First-principles data

- rhombohedral CsPbF3: PBE0 volume 22.8 Å³/atom; vs lab value: volume = 21.84 Å³/atom (diffraction)
- monoclinic PtAl2Br8 in C2/m: r2SCAN+rVV10 volume 31.3 Å³/atom